First-principles data

compound & symmetry & case & functional & mean atomic volume [A^3/atom] & measured \\
\hline
rhombohedral indium gallium aluminum phosphide (InGa₃Al₂P₆) & R3, No. 146 & -0.5% uniaxial strain parallel to [11̄00] & PET-MAD-S 1.6+D3(BJ) (machine-learned potential) & 21 & - \\
spinel cadmium indate & - & - & optB88-vdW & 14 & volume 13.75 Å³/atom (diffraction) \\
tetragonal lithium copper sulfide (LiCuS) & P4/nmm, No. 129 & - & GGA-PBE & 15 & - \\
Pt4GeSi3 & Pm & at 16 GPa & GGA-PBE & 15 & - \\